First-principles data

Compound & Space group & Case & Functional & Remark & Ionisation energy [eV] & lab value \\
\hline
Pt$_3$TeS$_5$ & - & two-dimensional crystal & r2SCAN & doubtful & 5.57 & - \\
CaPdBN(100) slab & P4/nmm & 9.3 Å film & r²SCAN+SOC & - & 3.08 & - \\
Bi4Sb2Se4Te5 & Cm & sheet, 2 layers & rVV10 & doubtful & 5.27 & - \\
2H-silver aluminium oxide(10$\bar{1}$0) slab & - & 5.0 Å film & HSE06 & - & 5.75 & - \\
Pb$_3$SnO$_6$(11$\bar{2}$0) slab & R$\bar{3}$ & 8.9 Å film & r2SCAN & doubtful: the cells may differ in a second way, such as a distortion that only some of them made, so their differences needn't come from the stated change & 5.66 & - \\
RbMgBi & P4/nmm & (100) surface, 7.4 Å film & HSE06 & - & 3.66 & - \\
CaNb$_2$O$_6$ (calcium metaniobate) & C2/m & (010) surface plane, 3.8 Å film & r2SCAN & - & 7.46 & - \\
In$_4$NP$_2$As(010) slab & Cm & 6.0 Å film & HSE06 & - & 5.50 & - \\
ZrSn$_2$PtSe$_8$ & C2 & two-dimensional crystal, 1 layer & r2SCAN & - & 6.11 & - \\
CsCdTlCl$_6$(11$\bar{2}$0) slab & P312 & 6.8 Å film & r2SCAN & - & 7.66 & - \\
LiCrSe2 & R-3m & (11-20) surface, 11.0 Å film & r2SCAN & - & 5.10 & - \\
AuAsO4 & I-4 & (100) surface, 9.0 Å film & r2SCAN & - & 8.26 & - \\
ZrSeTe & Cm & two-dimensional crystal, 1 layer & HSE06+D3(BJ) & doubtful: this k-mesh is coarse for a metal & 5.12 & - \\
TlCuHfS$_3$(110) slab & Cmcm & 10.6 Å film & r2SCAN & - & 5.06 & - \\
Cu$_2$SnS$_3$ (dicopper tin trisulfide) & Imm2 & (010) surface plane, 22.8 Å film & PBEsol & - & 4.79 & Cu2SnS3 (Cc): ionisation energy = 5.18 eV (powder, photoemission yield spectroscopy) \\
CaSnO3 & - & (110) film, about 12 Å thick (on the ordered crystal's own axes) & PBEsol+D3(BJ) & - & 5.42 & - \\
GaBNP & C2/m & two-dimensional crystal, 2 layers & rVV10 & - & 5.51 & - \\
Ga2Te5 & - & sheet & LDA & - & 5.18 & - \\
Ca2VO4 & - & (010) film, about 14 Å thick (on the ordered crystal's own axes), with Sr for the outermost Ca & HSE12s & - & 4.19 & - \\
Cs$_3$K$_2$AuAs$_2$(11$\bar{2}$0) slab & R$\bar{3}$m & 11.9 Å film & HISS & - & 2.36 & - \\
NbSe2I2 & C2/m & sheet, 2 layers & r²SCAN+rVV10 & - & 5.39 & - \\
CaLaAgTe$_3$(110) slab & P2$_1$/m & 7.7 Å film & PBEsol & - & 4.48 & - \\
Ba$_2$ZnAsSb(100) slab & P2$_1$/m & 14.9 Å film & HSE06 & - & 3.31 & - \\
MgSnPAs(010) slab & Cc & 12.7 Å film & r2SCAN & - & 5.58 & - \\